At the DFT-PBE level, YV₂CoH₆ (#38) shows a magnetic moment of 0.07 μB/atom.
According to DFT-PBE, TiHfCN (#166) (-1% uniaxial deformation along [112̄0]) has a computed band gap of 0.00 eV.
According to PBE+U, Ni6ZnO8 (P-1) has a magnetic moment of 0.40 μB/atom.
At the DFT-PBEsol level, Hf₂N₂O (#36) shows a shear modulus (Hill average) of 21.29 GPa, a Young's modulus (Hill average) of 59.02 GPa, a Poisson's ratio (Hill average) of 0.386, a longitudinal speed of sound in a polycrystal of 4.140 km/s and a transverse speed of sound in a polycrystal of 1.782 km/s.
At the PBE+U level, Ag₄Cr₃AlO₈ (#12) shows a lattice constant a of 12.80 Å, a lattice constant b of 5.914 Å, a lattice constant c of 5.233 Å and a β of the conventional cell of 110.0 °.
Measurements on NbGe2 (hexagonal, P6222) find a formation enthalpy of -87.1 kJ/mol (298 K, derived from disproportionation temperature and thermodynamic data). According to AM05, NbGe2 (Fddd) (remark: doubtful: it includes the strain energy of another functional's geometry) has a formation energy of -0.42 eV/atom.
According to DFT-PBE, Pt₃NiAl₄ (#146) has a formation energy of -0.92 eV/atom.
At the DFT-PBEsol level, MgNi₂O₃ (#164) ((0001) in-plane biaxial strain of -3%, no out-of-plane cell relaxation) (remark: doubtful: the gap is so narrow that the bands may be inverted) shows a hole mass (harmonic mean over directions) of 1.270 m_e.
At the DFT-PBEsol level, ordered Mg₀.₅Zn₀.₅O (#187) (+1.6% uniaxial deformation along [0001]) shows a mean transverse strain of -0.462 %.
At the rev-vdW-DF2 level, alpha-AuO₂F₆ (ε_biax = +3% in the (001) plane) shows a computed band gap of 0.00 eV.
At the DFT-PBEsol level, RuSe2 (Pnnm) (-1.6% uniaxial strain along [010]) shows a longest distance from Ru to its first shell of neighbours of 2.454 Å and a mean transverse strain of 0.342 %.
At the SevenNet-0 (machine-learned potential) level, ZrOSe (#129) shows a shear modulus (Hill average) of 51.17 GPa, a Young's modulus (Hill average) of 137.6 GPa, an elastic constant C11 of 240.3 GPa, an elastic constant C12 of 149.6 GPa, an elastic constant C13 of 117.7 GPa and an elastic constant C33 of 148.2 GPa.
According to DFT-PBEsol, Pb₂BiNbO₆ (#25) (under 4 GPa) has an electron effective mass of 0.47 m_e.
At the DFT-PBE level, CrCTe (#31) shows a lattice constant a of 3.394 Å, a lattice constant b of 4.706 Å, a lattice constant c of 5.789 Å, a density of 6.883 g/cm³, a mean distance to the nearest neighbour of 2.089 Å and a shortest distance from C to its first shell of neighbours of 2.044 Å.
At the rev-vdW-DF2 level, W2SbP2 (P63/mmc) shows a formation energy of 0.18 eV/atom.
At the MACE-MPA-0 (machine-learned potential) level, ordered PbZr₀.₅Ti₀.₅O₃ (#38) shows a formation energy of -2.52 eV/atom.
As measured, ZnTe (P63mc) has a band gap of 2.3 eV (nanostructure, micro-photoluminescence of single nanowires at room temperature). According to DFT-PBEsol, wurtzite ZnTe (P63mc) has a computed band gap of 1.06 eV.
According to DFT-PBEsol, ScInAlN₃ (#156) (ε_biax = +0.5% in the (0001) plane) has an energy relative to the unstrained cell of 0.733 meV/atom and a mean in-plane stress, positive in tension of 2.421 GPa.
According to GW (G0W0@PBE), ordered Ge₀.₂₅Si₀.₇₅ (#160) (under 3 GPa) has a computed smallest direct gap of 1.886 eV.
According to MEAM (force field), Fe2CoNi (P-6m2) (-1% biaxial strain in the (11-20) plane) has an energy relative to the unstrained cell of 2.150 meV/atom and a mean in-plane stress, positive in tension of -3.005 GPa.
According to DFT-r2SCAN, niobium(V) oxybromide (NbOBr₃) (#12) (fixed PaOBr₃ cell) (remark: doubtful) has an electron effective mass of 4.14 m_e.
At the HSE06@PBE level, an isolated sheet of thallium gallium sulfide (TlGaS₂) (remark: doubtful) shows an electron affinity of 5.02 eV.
According to DFT-PBE, BaSrHfSnO₆ (#129) has an electron effective mass of 0.31 m_e.
At the Tersoff (force field) level, ordered Ge₀.₂Si₀.₈ (#160) (+1.12% shear, axes [112̄0] and [11̄00]) shows an energy relative to the unstrained cell of 0.470 meV/atom and a shear stress of 0.656 GPa.
According to DFT-PBE, Ca2Ge (Fm-3m) (remark: doubtful) has a mean electronic relative permittivity of 12.41.
At the DFT-PBEsol level, ordered Ni₂Ge₀.₅Si₀.₅ (#31) (+2% uniaxial deformation along [010]) shows a longest distance from Ge to its first shell of neighbours of 2.773 Å and a mean transverse strain of -0.636 %.
According to DFT-r2SCAN, Y₂CuS₄ (#139) (fixed Ce₂CuS₄ cell) has a computed band gap of 0.00 eV.
According to SevenNet-l3i5 (machine-learned potential), CrMoCSi (#160) has an elastic constant C44 of 44.38 GPa, a Poisson's ratio (Hill average) of 0.392, a longitudinal speed of sound in a polycrystal of 6.276 km/s, a transverse speed of sound in a polycrystal of 2.644 km/s and an elastic Debye temperature of 388.6 K.
According to PET-OMAD-S+D3(BJ) (machine-learned potential), 6H-cadmium(II) iodide (#164) (ε_biax = +1.5% in the (0001) plane) has an energy relative to the unstrained cell of 2.149 meV/atom and a mean in-plane stress, positive in tension of 0.696 GPa.
At the DFT-PBEsol level, YScGaN₃ (#156) (ε_biax = -1.2% in the (0001) plane) (remark: without LO-TO splitting) shows a highest zone-center phonon of 626 cm-1.
At the DFT (LDA) level, GeSi₇C₇Sn (#156) (-0.5% uniaxial deformation along [0001]) shows a volume of 11.8 Å³/atom.
According to HSE06@PBE, weberite-type Y₃TaO₇ (#20) has a computed band gap of 5.48 eV.